{"formula": "rubidium niobium telluride Rb3NbTe4", "sg": "No. 121", "xc": "HSE06@PBE", "calculated Eg [eV]": 2.44}
{"formula": "GeC5Si2", "sg": "No. 8", "case": "uniaxially strained by -1% along [100]", "xc": "r²SCAN", "calculated Eg [eV]": 1.50}
{"formula": "sodium calcium chloride Na3Ca2Cl7", "sg": "No. 139", "xc": "PBEsol", "calculated Eg [eV]": 3.61}
{"formula": "niobium tungsten carbide NbWC2", "sg": "No. 187", "xc": "r²SCAN", "calculated Eg [eV]": 0.00}
{"formula": "CuPt-ordered InGaP2", "sg": "R3m", "case": "at 1 GPa", "xc": "GLLB-SC", "calculated Eg [eV]": 1.56, "measured": "Ga0.5In0.5P (CuPt-ordered, R3m) at ambient pressure: band gap 1.85 eV (298 K, ordered alloy, smallest gap observed)"}
{"formula": "β-Si3N4", "case": "ε_biax = +2% in the (10-10) plane, all other strains zero", "xc": "HSE06@PBE", "calculated Eg [eV]": 5.38, "measured": "unstrained Si3N4 (amorphous): band gap 5.0 eV (approximate value)"}
{"formula": "hafnium zirconium titanium oxide HfZr2TiO8", "sg": "No. 121", "case": "uniaxially strained by -0.8% along [001]", "xc": "PBE", "calculated Eg [eV]": 3.43}
{"formula": "In6PAs4Sb", "sg": "R3", "xc": "mBJ", "calculated Eg [eV]": 0.43}
{"formula": "Sn2OF2", "sg": "No. 12", "case": "under biaxial strain of +0.5% in the (001) plane", "xc": "r2SCAN+rVV10", "remark": "doubtful: the k-points may have missed a band edge, or a crossing of bands", "calculated Eg [eV]": 2.73}
{"formula": "corundum-type In2O3", "sg": "R-3c", "xc": "HSEsol", "calculated Eg [eV]": 2.62, "measured": "band gap 3.0 eV (corundum type, approximate)"}
{"formula": "rock-salt EuS", "case": "uniaxially strained by -0.8% along [111]", "xc": "PBE", "calculated Eg [eV]": 0.00, "measured": "unstrained EuS (rocksalt, Fm-3m): band gap 1.65 eV (298 K)"}
{"formula": "epsilon-HFeO2", "xc": "HSE03", "calculated Eg [eV]": 2.38}
{"formula": "LiInH2F2", "sg": "No. 160", "case": "pressurized to 8 GPa", "xc": "LDA", "calculated Eg [eV]": 1.76}
{"formula": "Cu2FI", "sg": "Pmc21", "xc": "MS2", "calculated Eg [eV]": 1.29}
{"formula": "SnReS4", "sg": "P-6m2", "xc": "r2SCAN+D3(BJ)", "calculated Eg [eV]": 0.00}
{"formula": "scandium cobalt telluride ScCoTe", "sg": "No. 131", "xc": "PBEsol", "calculated Eg [eV]": 0.00}
{"formula": "MoWGeSi3", "sg": "No. 8", "case": "under biaxial strain of +1% in the (001) plane", "xc": "PBEsol", "calculated Eg [eV]": 0.00}
{"formula": "CuPt-ordered GaAs0.5Sb0.5", "sg": "No. 160", "xc": "r²SCAN", "calculated Eg [eV]": 0.00, "measured": "GaAs0.5Sb0.5 (alloy, F-43m): band gap 0.81 eV"}
{"formula": "3R-MoS2", "sg": "No. 160", "case": "pressurized to 0.5 GPa", "xc": "HSE06@PBE", "calculated Eg [eV]": 1.21}
{"formula": "tantalum niobium oxide TaNbO5", "sg": "No. 10", "xc": "LDA", "calculated Eg [eV]": 1.78}
{"formula": "PbAg2GeSe4", "sg": "No. 82", "xc": "PBE", "calculated Eg [eV]": 0.51}
{"formula": "GaIn7TeSe7", "sg": "No. 156", "xc": "r2SCAN+rVV10", "calculated Eg [eV]": 0.56}
{"formula": "Ge2InGaTe5", "sg": "No. 156", "case": "under biaxial strain of +1.5% in the (0001) plane", "xc": "LDA", "calculated Eg [eV]": 0.00}
{"formula": "HfTi3CN3", "sg": "No. 38", "case": "ε_biax = +2.25% in the (100) plane, all other strains zero", "xc": "r²SCAN", "calculated Eg [eV]": 0.00}
{"formula": "Pt3Ge", "sg": "Pm-3m", "case": "on the lattice of Pt3Sn", "xc": "AM05", "calculated Eg [eV]": 0.00}
{"formula": "ordered In0.5Ga0.5N", "sg": "No. 156", "xc": "HSE06@PBE", "calculated Eg [eV]": 1.35, "measured": "In0.5Ga0.5N (alloy, wurtzite, P63mc): band gap 1.75 eV (film, 295 K, optical absorption)"}
{"formula": "hafnium zirconium oxide HfZr2O6", "sg": "No. 5", "case": "uniaxially strained by -1.2% along [100]", "xc": "r2SCAN+rVV10", "calculated Eg [eV]": 4.90}
{"formula": "ordered Ge0.25Si0.75O2", "sg": "No. 12", "xc": "HSE06", "calculated Eg [eV]": 5.57}
{"formula": "2H-WSe2", "sg": "No. 194", "case": "applied [1-100]–[0001] shear of +4.5%", "xc": "GW (G₀W₀@PBE)", "calculated Eg [eV]": 1.27, "measured": "WSe2 (P63/mmc): band gap 1.2 eV (n-type)"}
{"formula": "WO3", "sg": "P-421m", "xc": "PBE", "calculated Eg [eV]": 1.19, "measured": "WO3 (monoclinic): band gap 2.6 eV (approximate value)"}
{"formula": "VN", "sg": "P63/mmc", "case": "at 9 GPa", "xc": "LDA", "calculated Eg [eV]": 0.00, "measured": "VN (NaCl type, Fm-3m) at ambient pressure: band gap 0 eV (a metal, no gap)"}
{"formula": "ScCu3In2O6", "sg": "C2/m", "case": "+1.5% uniaxial strain along [010]", "xc": "LDA", "calculated Eg [eV]": 0.92}